Computed values

With HSE06, we obtain for substitutional gold on the silver site (site 3 of 3) in Ag4 Al3 Ca2 Zn1 (P-4m2, no. 115) (1 in 16) a ΔE_sub of -1.1 eV.

Calculations on Pb6 S5 Se1 (P-62m, no. 189) with PBEsol yield a θD^el of 202.2 K.

With MACE-MPA-0 (machine-learned potential), we obtain for a neutral indium monovacancy in Bi1 In2 Ni8 (P4/mmm, no. 123) (44-atom cell, from the pure elements) a defect formation enthalpy ΔHf of 2.4 eV.

With r2SCAN, we obtain for a (11-20) thin film of As1 I1 Sr2 (about 9 Å thick (on the ordered crystal's own axes)) a conduction band minimum below the vacuum level of 2.0 eV.

Calculations on neutral aluminum on the gallium site in Al1 Ga2 In3 Sb6 (P2, no. 3) (24-atom cell, from the pure elements) with PBEsol yield a defect formation enthalpy ΔHf of 0.0 eV.

With r2SCAN, we obtain for a Cu1 Ge1 Ta1(001) slab (Pnma, no. 62) (3.7 Å film) an electronic DOS in a window of about ±0.2 eV centered on the Fermi energy of 0.661 states/eV per atom.

With PET-MAD-S 1.6 (machine-learned potential), we obtain for a neutral aluminum monovacancy (next to 3 Ag and 9 Al) in Ag3 Al5 (P2/m, no. 10) (32-atom cell, Ag-rich) a defect formation enthalpy ΔHf of 0.8 eV.

With r2SCAN, we obtain for a Na2 S3 U1(010) slab (C2/m, no. 12) (5.9 Å film) a net magnetization of 0.0 μB per atom.

With PBEsol, we obtain for Ge4 Ni1 Pt3 Sr2 (P-4m2, no. 115) a mean atomic volume of 19 Å³ per atom.

Calculations on neutral aluminum on the silver site in Ag1 Al1 Ca1 Y1 (F-43m, no. 216) (32-atom cell) with r²SCAN+SOC yield an electronic DOS in a window of about ±0.4 eV centered on the Fermi energy of 0.485 states/eV per atom.

With r2SCAN, we obtain for a F6 Li1 Pd1 Rb1(11-20) slab (P312, no. 149) (7.9 Å film) a conduction band minimum below the vacuum level of 7.5 eV.

With HSE06, we obtain for an isolated sheet of Br4 Cd1 Ge1 (C2/m, no. 12) (1 layer) an IP of 7.0 eV.

With r2SCAN, we obtain for a Cs1 I3 Ni1(10-10) slab (P6_3/mmc, no. 194) (13.7 Å film) (remark: not the ground state) an IP of 4.9 eV.

With DD-r²SCANH, we obtain for Li5 Nb1 O5 (C2/c, no. 15) a calculated largest eigenvalue gap in the neighborhood of the Fermi level of 7.119 eV and a calculated HOMO-LUMO energy gap ΔEHL of 7.119 eV.

Calculations on a (001) thin film of Ag1 Fe2 S3 (about 11 Å thick, with Te for the outermost S) with PBEsol (remark: doubtful) yield a vacuum work function of 4.8 eV.

With HSE06, we obtain for La2CrO6 (C2/c) a unit cell dimension a of 14.48 angstrom, a b-axis lattice constant of 4.390 angstrom, a lattice constant c of 8.445 angstrom, a mass density of 5.518 g/cm³, an average nearest-neighbor distance of 1.954 angstrom and a lattice parameter β (conventional cell) of 107.3 °. As measured, it has a = 14.319, b = 4.401, c = 8.482 Å (powder XRD, on the paper's own axes).

With HSE06, we obtain for the (11-20) surface of Rh3NiAl6 (P3m1) (6.2 Å film) (remark: doubtful: it includes the strain energy of another functional's geometry) a surface energy γ of 1.7 J m-2.

Calculations on Ag2 Cu3 (I4/mmm, no. 139) with PET-OMAD-S (machine-learned potential) yield a bulk modulus K of 134 GPa.

With r2SCAN, we obtain for the (100) surface of CaPdNiP2 (I-4m2) (4.0 Å film) a vacuum work function of 3.7 eV.

With PBEsol, we obtain for Al2 Ir2 Ni1 Ru3 (P4/mmm, no. 123) a bulk modulus K of 264 GPa.

Calculations on Ca1 K8 Se9 (Cm, no. 8) (middle pair) with N12 (remark: doubtful: it includes the strain energy of another functional's geometry) yield an E_int of the pair (< 0 for attraction) of -0.462 eV.

Calculations on F4 Fr5 H1 (I4/m, no. 87) with r2SCAN yield a mean atomic volume of 30 Å³ per atom.

With PBEsol, we obtain for ordered Ga0.25Al0.75P0.5As0.5 (Amm2, no. 38) a mean atomic volume of 22 Å³ per atom.

With r2SCAN, we obtain for a Ba1 F6 Sn1(001) slab (Fm-3m, no. 225) (13.6 Å film) a conduction band minimum below the vacuum level of 3.0 eV.